cubic BaTiO<sub>3</sub> (Pm-3m, No. 221) was studied in DFT-PBEsol, where its calculated band-gap energy equals 1.7 eV. In experiments on BaTiO3 (Pm-3m), the band gap is 3.41 eV (thermal gap from high-temperature equilibrium conductivity (above 600 C), conductivity minimum vs PO2).
defect chalcopyrite CdAl<sub>2</sub>S<sub>4</sub> was studied in HSE03, where its calculated band-gap energy equals 3.9 eV. When it is measured, the band gap is 4.2 eV (tetragonal, approximate).
Within RPBE, a (11-20) slab of RhCo (P-6m2, No. 187) (8.0-Å-thick slab) is found to have a calculated band-gap energy of 0.0 eV.
Sr2Pb3 (P4/mbm) was studied in DFT-PBEsol, where its calculated band-gap energy equals 0.0 eV.
Within DFT-PBE, a (11-20) slab of ordered Mg<sub>0.5</sub>Zn<sub>0.5</sub>Se (P3m1, No. 156) (6.2-Å-thick slab) is found to have a calculated band-gap energy of 2.5 eV.
Li3NbTe2S2 (Cmm2) was studied in HSE06@PBE, where its calculated band-gap energy equals 2.7 eV.
Within DFT (LDA), CaC<sub>2</sub> (I4/mmm, No. 139) is found to have a calculated band-gap energy of 1.1 eV.
The (111) surface of Rh (Fm-3m) (6.6 Å film) was studied in rev-vdW-DF2, where its calculated band-gap energy equals 0.0 eV. In the lab, bulk Rh (Fm-3m) shows a band gap of 0 eV (a metal, no gap).
A (100) slab of Ag<sub>2</sub>Se (Cmcm, No. 63) (4.5-Å-thick slab) was studied in DFT (LDA), where its calculated band-gap energy equals 1.7 eV. When bulk Ag2Se (P212121) is measured, the band gap is 0.2 eV (polycrystal).
Pb2ZrTiO6 (I4mm) was studied in LAK, where its calculated band-gap energy equals 2.9 eV.
A two-dimensional structure of WTeS (C2/m, No. 12) (2 monolayers) was studied in PBE+D3(BJ), where its calculated band-gap energy equals 1.0 eV.
Within DFT-PBEsol, a film with its surfaces parallel to the (11-20) planes of CaAl<sub>2</sub>Si<sub>2</sub> (slab thickness of about 8 Å) is found to have a calculated band-gap energy of 0.4 eV.